Calculated properties

| crystal | symmetry | system | method | remark | theoretical band gap [eV] | observed |
|---|---|---|---|---|---|---|
| Nb8Au | I4/mmm | - | vdW-DF2 | - | 0.00 | - |
| FeGa2Te4 | P-42m | -3.6% axial strain in the [001] direction | WC | not the ground state | 0.00 | - |
| Ga6N2P3As | P3m1 | +3% biaxial strain in (0001), no Poisson relaxation | HSE06 | - | 0.00 | - |
| HfTi2O6 | Cm | - | r2SCAN | - | 2.77 | - |
| VWN2 | Pmm2 | - | revTPSS | - | 0.00 | - |
| Y3C2 | C2/m | - | rVV10 | - | 0.00 | - |
| wurtzite CdTe | - | - | B1WC | - | 1.52 | CdTe (wurtzite, P63mc): band gap 1.53 eV (nanostructure, micro-photoluminescence) |
| Al2B2N2SbAs | Cm | on the lattice of Ga2B2N2SbAs | r²SCAN+SOC | - | 0.00 | - |
| Ba3GeO5 | P-43m | - | HSE06 | - | 3.88 | - |
| V4AlSnC2 | P-6m2 | - | HSE06 | - | 0.00 | - |
| Mg2RhIn3 | R-3m | - | HSE06 | - | 0.00 | - |
| ZnPbF6 | R-3 | - | HSE06 | - | 4.19 | - |